Compound; Symmetry; System; Functional; Remark; Result; expt.
NaMg2Si3O8(OH); P-1, triclinic; (011)-oriented surface; r2SCAN; -; specific surface energy 0.88 J/m^2; -
Hf6Al2N; Fm-3m, cubic; -; r2SCAN; -; heat of formation -0.59 eV atom⁻¹; -
AgGaTeS; Cc; (010) surface; r2SCAN+rVV10; -; specific surface energy 0.44 J/m^2; -
Ba7SrTi8O24; I4mm; Ga on Ti's site; the study of a defect (r2SCAN, against HSE06's band edges, with one trapped carrier's self-interaction removed); -; formation energy of the defect with the Fermi level at mid-gap, under growth conditions that favour it 0.10 eV; -
(10-11) Ta2Mn3Ir surface; P63/mmc, hexagonal; -; r2SCAN; -; specific surface energy 2.64 J/m^2; -
Ag2ZnGeTeS3; Cm, monoclinic; -; G₀W₀@r2SCAN (with r2SCAN's spin-orbit coupling added); -; "minimum vertical band gap from one-shot GW with spin-orbit coupling 1.22 eV; calculated energy of the minimum direct gap above Eg in G₀W₀ with SO coupling 0.00 eV"; -
InSiSe3; P-31m, trigonal; -; DD-RSH-CAM; -; calculated fundamental gap at the DD-RSH-CAM level 1.74 eV; -
scheelite-type PbWO4; I41/a, tetragonal; -; r2SCAN; -; bulk modulus 76 GPa; bulk modulus 64 GPa (scheelite type, 298 K, K' fixed at 4)
(100) Sc3AlC4 surface; Immm, orthorhombic; -; PBEsol; -; specific surface energy 2.11 J/m^2; -
BaSe2O5; P21/c; -; an estimate of Ce³⁺'s light (PBEsol ΔSCF and a learned potential's force constants); -; "estimated ΔE_Stokes(Ce³⁺) 0.74 eV; estimated PL linewidth of each Ce(III) doublet component at T = 300 K 350 meV"; -
PtB; R-3m, rhombohedral; -; r2SCAN+D4; -; bulk modulus 213 GPa; -
β-K2SO4-type Ba2SiO4; -; -; the study of doping limits (r2SCAN, against HSE06's band edges); -; E_CBM − E_pin for n-type doping 0.97 eV; -
Bi6SeO12; R-3, rhombohedral; -; r2SCAN+rVV10; -; magnetic moment 0.00 μB/atom; -
Ag2Ga2Se3S; C2, monoclinic; Cu_Ga defect; the study of a defect (r2SCAN, against HSE06's band edges, with one trapped carrier's self-interaction removed); -; formation energy of the defect with the Fermi level at mid-gap, under growth conditions that favour it 0.70 eV; -
LaAgTiO4; P4/nmm, tetragonal; -; r2SCAN+rVV10; -; heat of formation -2.87 eV atom⁻¹; -
InZr4Te8; R-3m, rhombohedral; V_Te⁰ defect, at the Te-rich extreme; r2SCAN+rVV10; -; formation energy 2.63 eV; -
BaBi2O6; P-31m, trigonal; V_Bi⁰ defect, at the Bi-rich extreme; r2SCAN; -; formation energy 6.94 eV; -
trirutile Li2TiF6; -; -; r2SCAN+rVV10; -; atomic volume 10.3 Å³/atom; volume 10.64 Å³/atom (diffraction)
GeAs2Se4; R-3m, rhombohedral; Be_As defect; the study of a defect (r2SCAN+rVV10, against HSE06's band edges); -; "formation energy of the defect with the Fermi level at mid-gap, under growth conditions that favour it 0.21 eV; ΔHf of the defect at EF = E_VBM + Eg/2 on its energetically preferred site, in its most favorable growth limit 0.21 eV"; -
ordered Ba0.0625Sr0.9375O; Im-3m, cubic; -; HSE06; -; calculated band gap with SOC 4.48 eV; -
(210) FeB-type LaSi surface; -; -; r2SCAN; on (210), with the saddle 0.09 eV below the gas; r2SCAN E_act for surface dissociation of H2 (gas-phase initial state) 0 eV; -
Co2Ni13; P-1, triclinic; V_Ni⁰ defect, at the Ni-rich extreme; r2SCAN; -; formation energy 1.52 eV; -
Ba3In2O5F2; I4/mmm, tetragonal; -; the study of doping limits (r2SCAN, against HSE06's band edges); -; "E_CBM − E_pin for n-type doping 1.00 eV; lowest Fermi level attainable by p-type doping, referenced to the VBM 0.46 eV"; -
CaMn3(P2O7)2; P21/c; -; r2SCAN; -; heat of formation -2.50 eV atom⁻¹; -